Simulation summary

We ran vdW-DF-cx on PbCdSnS$_3$ (P3m1) and found that its calculated smallest direct gap is 0.469 eV. When SnSiS2Se2 (C2) is calculated with HSE, the calculated smallest direct gap is 2.973 eV and the hole mass (harmonic mean over directions) is 0.848 m_e. When cubic magnesium metasilicate perovskite is calculated with SCAN, the calculated smallest direct gap is 4.917 eV. Experiment gives MgSiO3 (enstatite, Pbca) a band gap of 8.8 eV (300 K, normal-incidence specular reflectance). We ran evGW0@r2SCAN on Na2LiSb (F-43m) and found that its calculated smallest direct gap is 2.165 eV. When Na$_2$MgHgF$_6$ (R3) (+1% strain applied along the [1$\bar{1}$00] axis) is calculated with WC, the calculated smallest direct gap is 3.033 eV. When hexagonal-diamond germanium (P6$_3$/mmc) (-2% strain applied along the [1$\bar{1}$00] axis) is calculated with rSCAN (remark: doubtful: the gap is so narrow that the bands may be crossed or inverted), the calculated smallest direct gap is 0.051 eV. When Na$_2$Mg$_2$PBi (P4mm) is calculated with vdW-DF3-opt1, the calculated smallest direct gap is 0.450 eV. We ran PBE0-1/3 on β-gallium(II) sulfide (P6$_3$/mmc) (sheared by +2.25% between the [1$\bar{1}$00] and [11$\bar{2}$0] axes) and found that its calculated smallest direct gap is 4.077 eV. Experiment gives unstrained GaS (hexagonal layered, P63/mmc) a smallest direct gap of 3.1 eV. When Mg2Ga2O5 (R3m) is calculated with HSE12, the calculated smallest direct gap is 4.810 eV. When delafossite YCuO2 (R-3m) (+2% uniaxial strain along [11-20]) is calculated with LDA, the calculated smallest direct gap is 2.701 eV. We ran r2SCAN+D3(BJ) on rhombohedral potassium niobate (R3m) and found that its calculated smallest direct gap is 3.573 eV. We ran MGGAC on KRbMg$_3$GeP$_4$ (P2) and found that its calculated smallest direct gap is 2.128 eV. We ran HSE on NaCaLaF$_6$ (P3) and found that its calculated smallest direct gap is 9.669 eV. We ran HSE on anti-K2NiF4-type Ca$_4$P$_2$O and found that its calculated smallest direct gap is 2.345 eV. We ran HSE on rhombohedral beta-CuCNS (-1% strain applied along the [11$\bar{2}$0] axis) and found that its calculated smallest direct gap is 3.790 eV. Experiment gives CuCNS (rhombohedral beta-CuCNS, R3m) a smallest direct gap of 3.84 eV (film, UV-vis absorption). We ran DD-r2SCANH on barium disulfide (I4/mcm) (biaxially strained by +1.5% in the (001) plane, cell otherwise fixed) and found that its calculated smallest direct gap is 3.323 eV.